Simulation summary

* InGa₂P₂As in P3m1, No. 156, at a pressure of 2 GPa: r2SCAN (remark: without LO-TO splitting) highest optical phonon frequency at Γ 370 cm⁻¹
* hafnium(III) nitride (HfN) in P6₃/mmc, No. 194, uniaxial [0001] strain of -1.6%: PBE (remark: without LO-TO splitting) highest optical phonon frequency at Γ 672 cm⁻¹
* ZnSiO3 in R3m: SevenNet-l3i5+D3(BJ) (machine-learned potential) (remark: without LO-TO splitting) highest optical phonon frequency at Γ 693 cm⁻¹
* 2H beta-gallium monoselenide, at a pressure of 1 GPa: PET-OMAD-S+D3(BJ) (machine-learned potential) (remark: without LO-TO splitting) highest optical phonon frequency at Γ 313 cm⁻¹; vs experiment: GaSe (hexagonal layered (beta), P63/mmc) at ambient pressure: highest zone-centre phonon = 306.4 cm⁻¹ (single crystal, Raman scattering)
* ZrZnSi in P-62m, No. 189: MACE-MPA-0 (machine-learned potential) (remark: without LO-TO splitting) highest optical phonon frequency at Γ 311 cm⁻¹
* Sr2MgMoO6 in I4/m, +2.4% uniaxial strain along [100]: PBEsol (remark: without LO-TO splitting) highest optical phonon frequency at Γ 801 cm⁻¹
* 4H-carborundum in P6₃mc, No. 186, uniaxial [11-20] strain of +1%: MACE-MPA-0 (machine-learned potential) (remark: without LO-TO splitting) highest optical phonon frequency at Γ 875 cm⁻¹; vs experiment: unstrained SiC (3C (zinc blende), F-43m): highest zone-centre phonon = 797.5 cm⁻¹ (292 K, FTIR reflectance)
* zinc blende boron monophosphide, biaxial ε∥ = +2.25%, (001) plane: PET-OMat-S (machine-learned potential) (remark: without LO-TO splitting) highest optical phonon frequency at Γ 775 cm⁻¹; vs experiment: unstrained BP (zinc blende, F-43m): highest zone-centre phonon = 794 cm⁻¹ (300 K, Raman scattering)
* V₃Co₂NiSi₃ in P3m1, No. 156: MACE-MPA-0 (machine-learned potential) (remark: without LO-TO splitting) highest optical phonon frequency at Γ 325 cm⁻¹
* FeCo₂Ni₃ in P2/m, No. 10: EAM (force field) (remark: without LO-TO splitting) highest optical phonon frequency at Γ 315 cm⁻¹
* carbon (C) in Fd-3m, No. 227, biaxial ε∥ = -0.5%, (111) plane: PBE (remark: without LO-TO splitting) highest optical phonon frequency at Γ 1311 cm⁻¹; vs experiment: unstrained C (diamond, Fd-3m): highest zone-centre phonon = 1332 cm⁻¹ (single crystal, T2g, Raman)
* TiWO₅ in Pmma, No. 51: PET-OMat-S (machine-learned potential) (remark: doubtful: it relaxed to a cell whose proportions differ from the given one's by over 8%; without LO-TO splitting) highest optical phonon frequency at Γ 806 cm⁻¹
* Ge2HfTiO6 in P4/mmm: MACE-MPA-0 (machine-learned potential) (remark: without LO-TO splitting) highest optical phonon frequency at Γ 775 cm⁻¹
* L10 AuCu in P4/mmm, No. 123, biaxial ε∥ = -1%, (001) plane: EAM (force field) (remark: doubtful: it relaxed to a cell whose proportions differ from the given one's by over 8%; without LO-TO splitting) highest optical phonon frequency at Γ 195 cm⁻¹
* Mn₂Ni₄ZnSi in R-3m, No. 166: SevenNet-l3i5 (machine-learned potential) (remark: without LO-TO splitting) highest optical phonon frequency at Γ 285 cm⁻¹
* TlGa2AlP4 in Pm: PET-OMat-S (machine-learned potential) (remark: without LO-TO splitting) highest optical phonon frequency at Γ 398 cm⁻¹
* rock salt magnesium monosulfide, biaxial ε∥ = -2%, (001) plane: PBEsol (remark: without LO-TO splitting) highest optical phonon frequency at Γ 289 cm⁻¹; vs experiment: unstrained MgS (Fm-3m): highest zone-centre phonon = 240 cm⁻¹ (infrared spectroscopy)
* MgAg2Sc in Fm-3m: vdW-DF-C09 (remark: without LO-TO splitting) highest optical phonon frequency at Γ 256 cm⁻¹
* 3R-copper indium oxide, biaxial ε∥ = +1%, (10-10) plane: r2SCAN (remark: without LO-TO splitting) highest optical phonon frequency at Γ 652 cm⁻¹; vs experiment: unstrained CuInO2 (3-layer polytype, R-3m): highest zone-centre phonon = 678 cm⁻¹ (powder, Raman)
* PbGaSnH in P3m1, No. 156: PBE (remark: without LO-TO splitting) highest optical phonon frequency at Γ 1243 cm⁻¹
* MoTa2 in P-3m1: PBEsol (remark: without LO-TO splitting) highest optical phonon frequency at Γ 203 cm⁻¹
* Ni3AgCuIn in P3m1: MACE-MPA-0 (machine-learned potential) (remark: without LO-TO splitting) highest optical phonon frequency at Γ 214 cm⁻¹
* HgSnCO in R3m, No. 160, [1-100]–[0001] shear strain: +5.4%: r2SCAN (remark: without LO-TO splitting) highest optical phonon frequency at Γ 609 cm⁻¹
* MnFe₂PtNi₈ in P4mm, No. 99: PET-OMat-S (machine-learned potential) (remark: without LO-TO splitting) highest optical phonon frequency at Γ 276 cm⁻¹